Computed values

KMgBe$_3$F$_9$ (R3, #146) | HSE06 hybrid DFT | computed band gap 9.70 eV
tetragonal YOF (P4/nmm) | HSE06 hybrid DFT | computed band gap 6.64 eV; vs measured: YOF (R-3m): band gap = 7.2 eV (powder)
Cs$_2$TlInCl$_6$ (Fm$\bar{3}$m, #225) | HSE06 hybrid DFT | computed band gap 3.24 eV
Cd$_2$SiTe$_4$ (I$\bar{4}$2m, #121) | HSEsol | computed band gap 2.32 eV
CoSbTe (Pmn2$_1$, #31) | r2SCAN meta-GGA | computed band gap 0.00 eV
Rb$_2$AuAs (P3$_1$21, #152) | HSE06 hybrid DFT | computed band gap 1.40 eV
ScMnCo2 (Fm-3m) | r2SCAN meta-GGA | computed band gap 0.00 eV
LiCuMnS$_2$ (P2/m, #10) | HSE06 hybrid DFT | computed band gap 3.05 eV